DFT results

When CdHgS2 (No. 156) (1 + 1 superlattice) is calculated with LDA, the mean atomic volume is 24.4 Å³/atom.
We ran PBEsol on CoGe2NiSi2 (No. 166) (2 + 2 superlattice) and found that its mean atomic volume is 13.7 Å³/atom.
When dhcp aluminium (No. 194) is calculated with EAM (force field), the mean atomic volume is 16.9 Å³/atom. When Al (Fm-3m) is measured, the volume is 16.41 Å³/atom (diffraction).
We ran PBE+D3(BJ) on AlS2Se2V (No. 6) (1 + 1 superlattice) and found that its mean atomic volume is 19.0 Å³/atom.
When Pb2SeTe (No. 129) is calculated with PBEsol, the mean atomic volume is 31.0 Å³/atom.
When AlNaS2 (No. 156) is calculated with PBE, the mean atomic volume is 23.8 Å³/atom.
When PdSi4Ti2Zr (No. 6) is calculated with PBEsol, the mean atomic volume is 15.2 Å³/atom.
We ran PBE+D3(BJ) on HfSSe (P3m1) and found that its mean atomic volume is 22.9 Å³/atom.
When CdZnSeS (P3m1) is calculated with Stillinger-Weber (force field), the mean atomic volume is 23.6 Å³/atom.
We ran PBE on Mg4SSeTe2 (No. 99) and found that its mean atomic volume is 23.3 Å³/atom.
We ran PBE on Cu3PdN (Pm-3m) and found that its mean atomic volume is 11.8 Å³/atom.
We ran PBEsol on B27 titanium monosilicide and found that its mean atomic volume is 14.5 Å³/atom.
We ran PET-OMAD-S (machine-learned potential) on MoTaTi (No. 74) and found that its mean atomic volume is 16.5 Å³/atom.
When MoSTe (P63mc) is calculated with PET-OMat-S+D3(BJ) (machine-learned potential), the mean atomic volume is 20.3 Å³/atom.
We ran PET-MAD-S 1.6 (machine-learned potential) on Al3Li (No. 139) and found that its mean atomic volume is 16.0 Å³/atom.
When calcite-type gallium orthoborate is calculated with MACE-MPA-0 (machine-learned potential), the mean atomic volume is 9.0 Å³/atom. Experiment gives GaBO3 (R-3c) a volume of 8.53 Å³/atom (100 K, diffraction).
We ran GFN1-xTB (tight binding) on TaNbMo2S8 (Pm) (1 + 1 superlattice) and found that its mean atomic volume is 16.5 Å³/atom.
We ran PBEsol on CuAu-ordered AlGaAs2 (P-4m2) and found that its mean atomic volume is 22.8 Å³/atom.
When Nb6IrAu (Pm-3) (1 + 1 superlattice) is calculated with LDA, the mean atomic volume is 16.9 Å³/atom.
We ran SevenNet-l3i5 (machine-learned potential) on AgAlCu3Ni2Sn (No. 25) (2 + 2 superlattice) and found that its mean atomic volume is 13.8 Å³/atom.
We ran MACE-MPA-0 (machine-learned potential) on chalcopyrite magnesium germanium diarsenide and found that its mean atomic volume is 25.6 Å³/atom.
When A15 triniobium germanide is calculated with MACE-MPA-0 (machine-learned potential), the mean atomic volume is 17.1 Å³/atom. As measured, Nb3Ge (Pm-3n) has a volume of 17.25 Å³/atom (diffraction).
When RbNaLi2Se4 (P-6m2) (1 + 1 superlattice) is calculated with PET-OMAD-S+D3(BJ) (machine-learned potential), the mean atomic volume is 23.4 Å³/atom.
We ran MACE-MPA-0 (machine-learned potential) on AgMo2Pt (No. 25) and found that its mean atomic volume is 15.8 Å³/atom.
We ran MACE-MPA-0 (machine-learned potential) on AlInGaP3 (Pc) (2 + 2 superlattice) and found that its mean atomic volume is 22.7 Å³/atom.
We ran r²SCAN on Cu2NbRu2TaTi2 (No. 25) (2 + 2 superlattice) and found that its mean atomic volume is 14.9 Å³/atom.
When W2VCrN4 (P2/m) (1 + 1 superlattice) is calculated with PET-OMat-S (machine-learned potential), the mean atomic volume is 9.4 Å³/atom.
When TaNb5C3N3 (P-62m) (2 + 2 superlattice) is calculated with PBEsol, the mean atomic volume is 10.7 Å³/atom.
When Cd2SSe2TeZn2 (No. 156) (1 + 1 superlattice) is calculated with MACE-MPA-0+D3(BJ) (machine-learned potential), the mean atomic volume is 26.3 Å³/atom.
When HgSSeZn (No. 156) is calculated with Stillinger-Weber (force field), the mean atomic volume is 24.0 Å³/atom.
When MnSSeZn (No. 156) (2 + 2 superlattice) is calculated with PBE, the mean atomic volume is 23.0 Å³/atom.
When wurtzite aluminium arsenide is calculated with PBEsol (remark: doubtful), the mean atomic volume is 23.0 Å³/atom. Measurements on AlAs (F-43m) find a volume of 22.67 Å³/atom (diffraction).